DFT results

tetragonal CrO in P4<sub>2</sub>/mmc, no. 131 by DFT (r2SCAN) (remark: doubtful) => hole conductivity effective mass (directional harmonic mean) 3.989 m0
Ba3SrNb2O9 in P-3m1 by HSE06@PBE => calculated electronic band gap 4.86 eV
Hf2GeSiO8 in I-4m2 by DFT (PBEsol) => V/N 11.2 Å3/atom
HfSnS2Se2, sheet, -1.6% biaxial strain in its plane by SevenNet-l3i5 (machine-learned potential) => total energy per atom referenced to zero strain 4.731 meV/atom, average in-plane stress σ<sub>2D</sub> (+ tensile, − compressive) -1.212 N/m
cubic Mg<sub>4</sub>TiSnO<sub>8</sub> in F-43m, no. 216 by DFT (r2SCAN) => formation energy -2.87 eV/atom
orthorhombic TiWO<sub>5</sub> in Pmn2<sub>1</sub>, no. 31, at 5 GPa by DFT (r2SCAN) => V/N 12.8 Å3/atom
CdZnSeTe in P3m1, +3% biaxial strain in the (10-10) plane by hybrid DFT (HSE06) => calculated lowest direct bandgap 1.232 eV
defect chalcopyrite HgIn2Te4 in I-4 by DFT (LDA) => V/N 33.8 Å3/atom; vs expt.: volume = 33.81 Å³/atom (diffraction)
orthorhombic Nb<sub>3</sub>WO<sub>8</sub> in Cmmm, no. 65, at 9 GPa by DFT (r2SCAN) => mean density of states in a window of roughly ±0.4 eV centred on E<sub>F</sub> 0.402 states/eV per atom
orthorhombic HfZr<sub>3</sub>O<sub>8</sub> in C222, no. 21, +2.25% biaxial strain in the (001) plane, other dimensions held by DFT (PBE) => total energy per atom referenced to zero strain 15.95 meV/atom, mean in-plane stress σ<sub>∥</sub> (positive = tensile) 7.518 GPa
TiHfCN in P4/mmm, +0.8% uniaxial strain along [001] by DFT (PBE) => mean density of states in a window of roughly ±0.2 eV centred on E<sub>F</sub> 0.315 states/eV per atom, average electron speed at the Fermi level 6.313 10⁵ m/s, total energy per atom referenced to zero strain 1.171 meV/atom, uniaxial stress (tension positive) 4.162 GPa
hexagonal BaReO<sub>3</sub> in P6<sub>3</sub>/mmc, no. 194 by DFT (PBE) => Fermi-level density of states 0.185 states/eV per atom
CsCl-type CsBr in Pm-3m, at 2 GPa by PBE+D3(BJ) => hole conductivity effective mass (directional harmonic mean) 0.972 m0
tetragonal WMoO<sub>6</sub> in P4cc, no. 103, +0.5% biaxial strain in the (001) plane by SevenNet-0 (machine-learned potential) => total energy per atom referenced to zero strain 0.141 meV/atom, mean in-plane stress σ<sub>∥</sub> (positive = tensile) 0.328 GPa
MgZnGeO4 in I212121, +2.4% uniaxial strain along [010], other dimensions held by rigid-ion Morse (force field) => total energy per atom referenced to zero strain 2.719 meV/atom, uniaxial stress (tension positive) 2.990 GPa
trigonal WCr<sub>7</sub>N<sub>8</sub> in P3m1, no. 156 by DFT (PBEsol) => mean density of states in a window of roughly ±0.4 eV centred on E<sub>F</sub> 0.640 states/eV per atom